{"formula": "ordered In0.5Al0.5P", "sg": "P3m1", "case": "+2% biaxial strain parallel to (11-20)", "xc": "GFN1-xTB (tight binding)", "V/N [Å³ per atom]": 24.4}
{"formula": "Ge4 Ni1 Pd1 Pt2", "sg": "Pm", "xc": "SCAN", "remark": "doubtful: it includes the strain energy of another functional's geometry", "formation energy from the elements [eV atom⁻¹]": -0.52}
{"formula": "Ga2AlSb3", "sg": "P3m1", "xc": "DFT (PBE)", "remark": "doubtful: the gap is so narrow that the bands may be crossed or inverted", "calculated band gap Eg [eV]": 0.07}
{"formula": "F9 La1 Sc2", "sg": "Cmmm", "xc": "DFT (PBEsol)", "remark": "doubtful", "me* [m₀]": 3.12}
{"formula": "Ir1 Ni1 Si4", "sg": "R-3m", "case": "pressurized to 2 GPa", "xc": "DFT (PBE)", "near-Fermi-level density of states (DOS, window half-width ≈ 0.2 eV) [states/eV per atom]": 0.231}
{"formula": "ordered Si0.5Ge0.25Sn0.25", "sg": "Pmm2", "case": "+2% biaxial strain parallel to (001)", "xc": "DFT (PBE)", "V/N [Å³ per atom]": 25.5}
{"formula": "TiO2", "sg": "Fd-3m", "xc": "LAK", "remark": "doubtful", "directional harmonic mean hole mass ⟨1/mh*⟩⁻¹ [m₀]": 1.378, "measured": "TiO2 (anatase, I41/amd): hole mass 0.8 m_e (298 K)"}
{"formula": "Ga1 Li1 S2", "sg": "R-3m", "xc": "DFT (PBE)", "formation energy from the elements [eV atom⁻¹]": -0.90}
{"formula": "Al1 Pt1", "sg": "R-3m", "xc": "PET-OMat-S (machine-learned potential)", "bulk modulus [GPa]": 163}
{"formula": "Al1 N1", "case": "+2.4% axial strain along [11-20] at fixed cross-section", "xc": "DFT (PBEsol)", "remark": "without LO-TO splitting", "highest phonon wavenumber at q = 0 (without LO–TO splitting) [cm^-1]": 699, "measured": "Al1 N1 (F-43m): highest zone-centre phonon 646 cm⁻¹ (film, infrared spectroscopic ellipsometry)"}
{"formula": "As1 Br1 V1", "sg": "P3m1", "xc": "DFT-LDA", "net magnetic moment μ [Bohr magnetons per atom]": 0.00}
{"formula": "Ga7AlAs8", "sg": "Cm", "case": "-1% biaxial strain in the (100) plane", "xc": "DFT (PBE)", "V/N [Å³ per atom]": 23.6}
{"formula": "Al1 B1 P2", "sg": "R3m", "xc": "DFT (PBE)", "calculated band gap Eg [eV]": 0.58}
{"formula": "BiSbSeTe2", "sg": "R3m", "xc": "r2SCAN+D4", "calculated band gap Eg [eV]": 0.19}
{"formula": "S3 W1", "sg": "Pm-3m", "xc": "DFT (PBE)", "near-Fermi-level density of states (DOS, window half-width ≈ 0.2 eV) [states/eV per atom]": 0.654, "mean Fermi velocity ⟨vF⟩ [10⁵ m/s]": 5.173}
{"formula": "Ge2 N4 Si1", "sg": "P21/m", "case": "-0.8% biaxial strain parallel to (010)", "xc": "DFT (PBE)", "V/N [Å³ per atom]": 12.0}
{"formula": "Br6 Cd1 Pb2", "sg": "P3m1", "xc": "rev-vdW-DF2", "V/N [Å³ per atom]": 33.0}
{"formula": "Cd1 Se1 Sn2 Te2", "sg": "P3m1", "xc": "DFT (PBEsol)", "remark": "without LO-TO splitting", "highest phonon wavenumber at q = 0 (without LO–TO splitting) [cm^-1]": 140}
{"formula": "Cd4ZnTe5", "sg": "Imm2", "case": "-1% biaxial strain in the (001) plane", "xc": "bond-order (force field)", "E(ε) − E(0) [meV atom⁻¹]": 1.112, "mean biaxial stress (tension positive) [GPa]": -0.549}
{"formula": "C15 ZrMn2", "xc": "DFT (PBEsol)", "density [g/cm³]": 8.043, "mean distance to the closest neighbouring atom [angstrom]": 2.589, "lattice parameter a [angstrom]": 6.925, "Mn-site bond length averaged over the 6 nearest neighbours [angstrom]": 2.448}
{"formula": "Ag2Cu3InSn2", "sg": "Pm", "case": "at 1.5 GPa", "xc": "r2SCAN meta-GGA", "d_max from In to its first coordination shell [angstrom]": 3.099, "dilatation ΔV/V [%]": -1.749}
{"formula": "Hf1 S4 Sn1", "case": "isolated sheet", "xc": "r2SCAN meta-GGA", "electron affinity χ [eV]": 6.15}
{"formula": "ordered In0.5Ga0.5Se0.75Te0.25", "sg": "P3m1", "xc": "DFT-LDA", "remark": "doubtful: it includes the strain energy of another functional's geometry", "formation energy from the elements [eV atom⁻¹]": -0.43}
{"formula": "Hf2 O6 Pb1 Sr1", "sg": "P4/mmm", "xc": "r2SCAN meta-GGA", "remark": "doubtful: it includes the strain energy of another functional's geometry", "formation energy from the elements [eV atom⁻¹]": -3.28}